| crystal | space group | system | method | remark | result | lab value |
|---|---|---|---|---|---|---|
| Hf₄FeCuP₂ | Pm | - | r²SCAN | - | enthalpy of formation -0.81 eV/atom | - |
| Ag₃BiSe₄ | Pc | - | r²SCAN | - | shortest Bi nearest-neighbor distance 2.710 Å | - |
| W2Fe6SiGe3 | I4mm | - | GGA-PBEsol | - | V/N 11.7 Å^3/atom | - |
| PuAl2 | P6/mmm | - | SevenNet-l3i5 (machine-learned potential) | not the ground state | arithmetic mean of the Voigt and Reuss shear moduli 96.99 GPa; Young's modulus (Voigt–Reuss–Hill average) 251.4 GPa; c11 351.0 GPa; c12 151.4 GPa; c13 131.5 GPa; c33 323.5 GPa | - |
| Sr₄Zn | I4/mmm | -1.2% biaxial strain in the (100) plane | LDA | - | V/N 36.0 Å^3/atom | - |
| YPd | Cmcm | - | MACE-MPA-0 (machine-learned potential) | - | arithmetic mean of the Voigt and Reuss shear moduli 26.67 GPa; Young's modulus (Voigt–Reuss–Hill average) 72.01 GPa; Poisson's ratio (Hill) 0.350; polycrystalline longitudinal elastic wave velocity v_l 4.040 km s⁻¹; shear sound speed (polycrystalline) 1.940 km s⁻¹; Debye temperature from elastic wave velocities 228.7 K | - |
| sodium lanthanum titanate (NaLaTi₂O₆) | P4/mmm | - | r²SCAN | - | unit cell dimension a 3.866 Å; cell length c 7.827 Å; mass density 5.019 g/cm^3; average distance from each atom to its closest neighbor 2.084 Å; shortest center-to-vertex distance in the La coordination polyhedron 2.662 Å; maximum distance from La to its first-shell neighbors 2.734 Å | - |
| MgSn₂O₃ | P3m1 | on the lattice of MgZn2O3 | LAK | doubtful: a control may not isolate what it is meant to, or may not be quite as described | computed bandgap 0.00 eV | - |
| PtSbS | P2₁3 | - | LAK | - | reflectivity R(λ = 589 nm) 38.67 %; index of refraction n for 589 nm light 3.139; imaginary part of the refractive index at 589 nm 1.828; index of refraction n for 193 nm light 1.909; imaginary part of the refractive index at 193 nm 1.849 | - |
| HgScAu | P6̄2m | - | MACE-MPA-0 (machine-learned potential) | - | V/N 20.6 Å^3/atom | - |
| LiRa₂ReO₆ | Fm3̄m | - | PET-MAD-S 1.6 (machine-learned potential) | - | compression modulus 54 GPa | - |
| MnFeCo₂Ni₄ | Pmm2 | -4.5% biaxial strain in the (001) plane, other dimensions held | r²SCAN | - | average distance from each atom to its closest neighbor 2.390 Å; shortest center-to-vertex distance in the Mn coordination polyhedron 2.390 Å; maximum distance from Mn to its first-shell neighbors 2.495 Å | - |
| rutile tantalum(IV) oxide | P4₂/mnm | - | GGA-PBEsol | - | V/N 11.7 Å^3/atom | TaO2 (I41/a): volume = 11.31 Å³/atom (diffraction) |
| HfPt₂S₂Se₄ | P3m1 | at 0.5 GPa | rev-vdW-DF2 | - | V/N 21.3 Å^3/atom | - |
| BeMg3S2Se2 | R3m | -2.25% biaxial strain in the (10-10) plane, other dimensions held | HSE06 | - | average distance from each atom to its closest neighbor 2.335 Å; shortest center-to-vertex distance in the Mg coordination polyhedron 2.388 Å; maximum distance from Mg to its first-shell neighbors 2.498 Å | - |
| Ge₂O₃H₂ | R3̄ | - | r2SCAN+D3(BJ) | - | energy at which optical absorption first reaches 10 per micrometre 5.650 eV; reflectivity R(λ = 589 nm) 7.242 %; index of refraction n for 589 nm light 1.736; imaginary part of the refractive index at 589 nm 0.000; index of refraction n for 193 nm light 2.152; imaginary part of the refractive index at 193 nm 0.471 | - |